First-principles data

compound; symmetry; system; functional; remark; result; lab value
trigonal In3Al3As2Sb4; P3m1; in the unit cell of Ga3Al3As2Sb4; DFT-HSE06; -; theoretical smallest direct gap 0.515 eV; -
rhombohedral RbIF6; R-3m; -; HSEsol; -; "theoretical smallest direct gap 5.161 eV; median energy of the optical transitions 9.491 eV"; -
Rb3PoF; Pm-3m; -; mBJ+SOC; -; theoretical smallest direct gap 2.656 eV; -
monoclinic C5FeO5; C2/c; (001) biaxial strain, ε = +2%; GW (G₀W₀@r²SCAN); -; theoretical smallest direct gap 6.439 eV; -
trigonal InAl5SbAs5; P3m1; -; DFT-PBEsol; -; theoretical smallest direct gap 0.506 eV; -
rhombohedral Bi3SbTe6; R-3m; -; DFT-HSE06; -; theoretical smallest direct gap 0.691 eV; -
monoclinic Sn2HfF8; C2/m; (001) biaxial strain, ε = -1.5%; DFT (LDA); -; theoretical smallest direct gap 3.883 eV; -
rhombohedral Na5H4F; R-3m; (0001) plane strained biaxially by +1%, remaining dimensions unchanged; DD-r²SCANH; -; theoretical smallest direct gap 7.070 eV; -
orthorhombic SrHfSe3; Amm2; in the unit cell of BaHfSe3; TASK; -; theoretical smallest direct gap 1.727 eV; -
RhSnTe; P21/c; +3% biaxial strain in the (010) plane, other dimensions held; DFT-HSE06; -; "theoretical smallest direct gap 0.686 eV; energy relative to the unstrained cell 27.42 meV/atom; mean in-plane stress, positive in tension 6.371 GPa"; -
HfO2; Pbcn; -1.5% uniaxial strain along [001]; GW (G₀W₀@r²SCAN); -; theoretical smallest direct gap 6.827 eV; unstrained HfO2 (monoclinic, P21/c): smallest direct gap = 5.61 eV (powder, 300 K, diffuse reflectance)
monoclinic ZrPt2Se6; C2/m; -; GW (G₀W₀@HSE06); -; theoretical smallest direct gap 1.341 eV; -
zircon-type ScVO4; I41/amd; +2% biaxial strain in the (001) plane; DFT-r2SCAN; -; theoretical smallest direct gap 3.035 eV; unstrained ScVO4 (I41/amd): optical gap = 3.49 eV (77 K, lowest band of the luminescence excitation spectrum)
monoclinic Sn6Te5Se; C2/m; -; r²SCAN+SOC; doubtful: the gap is so narrow that the bands may be crossed or inverted; theoretical smallest direct gap 0.070 eV; -
monoclinic LiTlO; C2/m; -; rVV10; -; theoretical smallest direct gap 0.946 eV; -
Ag2CdSiSSe3; Cm; -; M06; -; theoretical smallest direct gap 2.103 eV; -
rhombohedral GaScO3; R3m; -; DFT-r2SCAN; -; theoretical smallest direct gap 2.655 eV; -
Sr3Bi2S4Te2; R-3m; -; HLE17; -; theoretical smallest direct gap 1.521 eV; -
trigonal PbHgZn2Te4; P3m1; -; DFT-HSE06; -; "theoretical smallest direct gap 1.653 eV; median energy of the optical transitions 4.489 eV"; -
cubic Mg2C; Fm-3m; uniaxial [111] strain of -1%; M06-HF; -; theoretical smallest direct gap 6.241 eV; -
Ag2GeS3; Cmc21; -; evGW0@r²SCAN; -; theoretical smallest direct gap 1.951 eV; smallest direct gap = 2.13 eV (powder, UV-vis diffuse reflectance)
rhombohedral BiSc3O6; R-3; in the unit cell of YSc3O6; r²SCAN0; -; "theoretical smallest direct gap 5.071 eV; median energy of the optical transitions 9.351 eV"; -
tetragonal BeNa2GeS4; I-4; in the unit cell of BeAg2GeS4; DFT-r2SCAN; -; theoretical smallest direct gap 3.670 eV; -
orthorhombic BaSiO3; P212121; external pressure of 6 GPa; DFT-HSE06; -; theoretical smallest direct gap 6.861 eV; -